{"formula": "BiCu2O4", "sg": "I41/a", "case": "(110) surface", "xc": "DFT (PBEsol)", "vacuum work function [eV]": 5.1}
{"formula": "ScCoGa4Ge", "sg": "P4/mmm, No. 123", "xc": "DFT (r2SCAN)", "calculated band gap E_g [eV]": 0.0}
{"formula": "Na4Nb2S11", "sg": "C2, No. 5", "xc": "DFT (r2SCAN)", "net magnetization [Bohr magnetons per atom]": 0.0}
{"formula": "HfZr2WC4", "sg": "P6_3mc, No. 186", "xc": "DFT (r2SCAN)", "K_0 [GPa]": 273}
{"formula": "Fe2Co7Al6", "sg": "R-3m, No. 166", "xc": "DFT (r2SCAN)", "net magnetization [Bohr magnetons per atom]": 0.7}
{"formula": "palladium(IV) oxide", "sg": "C2/m, No. 12", "xc": "DFT (r2SCAN)", "K_0 [GPa]": 93}
{"formula": "HfZr5N4", "sg": "C2/m, No. 12", "xc": "DFT (r2SCAN)", "net magnetization [Bohr magnetons per atom]": 0.0}
{"formula": "Bi4O7", "sg": "P-1", "xc": "hybrid DFT (HSE06)", "calculated smallest valence-to-conduction band separation at the same k-point [eV]": 2.53, "theoretical density [g cm⁻³]": 9.13, "energy above the convex hull of competing phases [meV per atom]": 4, "measured": "band gap 1.82 eV (powder, UV-vis diffuse reflectance)"}
{"formula": "HfV4O6", "sg": "Pnma, No. 62", "xc": "r2SCAN+U", "net magnetization [Bohr magnetons per atom]": 0.0}
{"formula": "In2TeSe", "sg": "P-6m2", "case": "(0001) surface", "xc": "r2SCAN+rVV10", "surface formation energy [J/m^2]": 0.1}
{"formula": "MoCoAl", "sg": "F-43m", "xc": "DFT (r2SCAN)", "calculated band gap E_g [eV]": 0.0}
{"formula": "Sc2FeCo5B2", "sg": "P4/mbm, No. 127", "xc": "DFT (r2SCAN)", "modulus of elasticity in shear [GPa]": 124, "Young's modulus [GPa]": 307}
{"formula": "β-bismuth iron oxide", "sg": "Pnma, No. 62", "xc": "r2SCAN+U", "calculated smallest valence-to-conduction band separation at the same k-point [eV]": 2.25}
{"formula": "Ba6Sr4V6O25", "sg": "P1, No. 1", "xc": "hybrid DFT (HSE06)", "calculated band gap E_g [eV]": 3.7}
{"formula": "Hf2TaSi2", "sg": "P4/mbm, No. 127", "xc": "DFT (r2SCAN)", "theoretical density [g cm⁻³]": 11.54, "cohesive energy [eV atom⁻¹]": 6.84, "Fermi-level density of states [per eV per atom]": 0.312}
{"formula": "Cu2Th3S7", "sg": "P2_1/c, No. 14", "case": "V_{S}^0", "xc": "DFT (r2SCAN)", "vacancy-induced change in total magnetic moment [Bohr magnetons]": 0.00}